Computed values

Formula & Space group & Case & Functional & Remark & Theoretical band gap [eV] & measured \\
\hline
delafossite YCuO2 & No. 166 & - & r²SCAN & - & 2.92 & YCuO2 (phase not stated): optical gap = 3.5 eV \\
CaCo4(TeO3)4Cl2 & No. 15 & - & HSE06+D3 & - & 4.06 & - \\
antifluorite magnesium germanide & - & - & QSGW & - & 0.80 & band gap = 0.55 eV (cubic) \\
NH6PO4 & I-42d & - & HSE06 & - & 7.42 & optical gap = 6.8 eV (approximate one-photon absorption edge) \\
Nb3Si2 & P4/mbm & - & r²SCAN & - & 0.00 & - \\
Ca2Ni3O8 & No. 12 & - & HSE06 & - & 2.48 & - \\
Cd2SeS & No. 115 & - & HSE06+D3 & - & 1.82 & - \\
perovskite manganese titanate & - & - & r²SCAN & - & 1.31 & - \\
Ca3Zr2O7 & No. 63 & - & r²SCAN & - & 4.06 & - \\
palladium sulfite & No. 11 & - & G0W0 with spin-orbit coupling & - & 3.19 & - \\
LiBrO4 & I-4 & - & HSE06 & - & 6.02 & - \\
Na6MgCl8 & Fm-3m & - & HSE06 & - & 6.66 & - \\
calcite-type strontium carbonate & - & - & HSE06 & - & 6.56 & - \\
Tb3Se4 & No. 220 & - & r²SCAN & 4f levels left out & 0.00 & - \\
Ti2CrRh & No. 123 & - & r²SCAN & - & 0.00 & - \\
hafnon (hafnium silicate) & - & - & r2SCAN0 & - & 8.48 & HfSiO4 (amorphous): band gap = 6.0 eV \\
ZnInAsTe & No. 160 & - & HSE06 & - & 1.02 & - \\
ilmenite-type zinc metatitanate & - & - & HSE06 & - & 4.77 & band gap = 3.06 eV \\
ZnGa2GeN4 & No. 121 & - & HSE06 & - & 2.99 & ZnGa2GeN4 (alloy, P63mc): band gap = 3.02 eV \\
perovskite gadolinium orthogallate & - & - & HSE06 & - & 5.72 & - \\
sodium permanganate & No. 14 & - & HSE06 & - & 3.12 & - \\
Hf2Mn & Fd-3m & - & r²SCAN & - & 0.00 & - \\
SrCa4O5 & No. 166 & - & HSE06 & - & 5.05 & - \\
RaBi2Mo4O16 & No. 15 & - & r2SCAN+rVV10 & - & 3.14 & - \\
TaNb2W2 & No. 63 & - & r²SCAN & - & 0.00 & - \\
TiNiAs & No. 62 & - & r2SCAN+rVV10 & - & 0.00 & - \\
LiMgSbO4 & No. 74 & - & HSE06 & - & 4.47 & - \\
Sr4RhSbO8 & No. 65 & without spin polarization & r²SCAN & - & 0.71 & - \\
rock-salt lanthanum phosphide & - & - & r²SCAN & - & 0.10 & - \\
Bi12ZrO20 & No. 197 & - & HSE06 & - & 3.37 & - \\
K2Hg3F8 & No. 12 & - & HSE06 & - & 3.76 & - \\
Ag2HgSnSe2S2 & No. 5 & - & G0W0 with spin-orbit coupling & - & 0.54 & - \\